DFT results

HfN (hafnium mononitride) (space group No. 189), +3% biaxial strain parallel to (0001), zero out-of-plane strain by MS2 => computed Eg 0.00 eV; vs observed: unstrained HfN (Fm-3m): band gap = 0 eV (a metal, no gap)
Cu7Pb (space group I4/mmm), on the lattice of Fe7Pb by EAM (force field) => VRH shear modulus G 14.09 GPa, Young's modulus E in the Hill approximation 40.86 GPa, second-order elastic constant C11 191.6 GPa, second-order elastic constant C12 80.65 GPa, second-order elastic constant C13 139.5 GPa, second-order elastic constant C33 148.4 GPa
CeNi₂P₂ (space group No. 139), +1.6% biaxial strain parallel to (100), zero out-of-plane strain by DFT-r2SCAN => mean nearest-neighbor separation 2.437 Å, d_min(P–first shell) 2.282 Å, maximum first-shell P–neighbour separation r_max 2.427 Å
KO (space group Cmce), -1.5% uniaxial strain along [100] by DFT-HSE06 => electron effective mass 1.07 mₑ
Au₂CdSiS₂Se₂ (space group No. 42) by MACE-MPA-0 (machine-learned potential) (remark: without LO-TO splitting) => highest optical phonon frequency at Γ 415 cm^-1
BaMoF₆ (space group No. 148) by DFT-r2SCAN (remark: doubtful: it includes the strain energy of another functional's geometry) => enthalpy of formation -3.26 eV per atom
Pb3SnNb2O9 (space group P4/mmm), at 1.5 GPa by DFT-r2SCAN => a 4.054 Å, c-axis length 12.19 Å, density ρ 8.868 g/cm³, mean nearest-neighbor separation 2.189 Å, avg. NN distance at the Nb site (6 neighbors) 2.027 Å
C₄H₅BrClN₃ (space group No. 2), pressure: 1 GPa by HSE06+D3(BJ) (remark: doubtful) => electron effective mass 3.38 mₑ
As₄S₂TeSeCl₄ (space group No. 8) by TASK => electron effective mass 0.50 mₑ
SrLaGa₈ (space group No. 12), (001)-plane biaxial strain: +1% by DFT-r2SCAN => density of electronic states g(E) within roughly 0.2 eV on either side of the Fermi level 0.276 states/eV per atom
NaGaCr₂O₈ (space group No. 12) by PET-MAD-S 1.6+D3(BJ) (machine-learned potential) => wavenumber of the lowest-lying optical phonon at the Brillouin zone centre (negative if imaginary) 107.5 cm^-1
Y₆Sc₂CN (space group No. 123) by DFT-PBEsol => density of electronic states g(E) within roughly 0.2 eV on either side of the Fermi level 1.428 states/eV per atom
Hf₂TiN (space group No. 65) by DFT-HSE06 => wavenumber of the lowest-lying optical phonon at the Brillouin zone centre (negative if imaginary) 97.68 cm^-1
RbCdSbCl₆ (space group No. 149), (0001)-plane biaxial strain: -1.2% by MACE-MPA-0 (machine-learned potential) => cell volume per atom 34.8 Å3/atom
ilmenite nickel titanium oxide (space group No. 148), uniaxially strained by -1% along [0001] by DFT-HSE06 => cell volume per atom 10.0 Å3/atom; vs observed: unstrained NiTiO3 (R-3): volume = 10.11 Å³/atom (diffraction)
LiLaTe2 (space group R-3m) by DFT-r2SCAN => cell volume per atom 32.0 Å3/atom
Y2Cu4Sb5 (space group I4/mmm) by DFT (LDA) (remark: doubtful: it includes the strain energy of another functional's geometry) => enthalpy of formation -0.42 eV per atom
La₂Pt₈NiPd (space group No. 191), (101̄0)-plane biaxial strain: +2% by DFT-r2SCAN => c-axis length 17.65 Å, density ρ 14.95 g/cm³, mean nearest-neighbor separation 2.711 Å, d_min(Pd–first shell) 2.736 Å, maximum first-shell Pd–neighbour separation r_max 2.766 Å, out-of-plane strain ε⊥ for the (101̄0) orientation -1.847 %
ScTiPd₆ (space group No. 123), (001)-plane biaxial strain: -1% by vdW-DF2 => computed Eg 0.00 eV
Ti₈V₃CrIr₄ (space group No. 221) by PBEsol+DMFT => largest paramagnetic-state d-shell local moment at long times 1.615 μB, maximum equal-time d-shell moment 2.390 μB, quasiparticle mass enhancement factor m*/mb 2.373
FrKMnF5 (space group Pmmm), +3.6% shear strain between [001] and [100] by M05-2X => computed Eg 9.50 eV
MnCo₂In₃ (space group No. 123) by MS-B86bl => density of electronic states g(E) within roughly 0.2 eV on either side of the Fermi level 0.581 states/eV per atom, spin polarisation of the electronic states near the Fermi level -23.29 %, largest on-site spin moment 3.329 μB
VIr₄Si₅ (space group No. 156) by MACE-MPA-0 (machine-learned potential) => wavenumber of the lowest-lying optical phonon at the Brillouin zone centre (negative if imaginary) 48.15 cm^-1
Ti₂CrCN₂ (space group No. 42) by DFT-PBEsol => cell volume per atom 9.2 Å3/atom